Simulation summary

GaInS3 (space group Cmc21) | HSE06+D3 | calculated E_gap 2.86 eV; vs lab value: GaInS3 (P61): band gap 2.73 eV (imaging spectroscopic ellipsometry)
ordered ZnSnSb0.5P1.5 (space group C2) | G0W0 with spin-orbit coupling | calculated E_gap 1.02 eV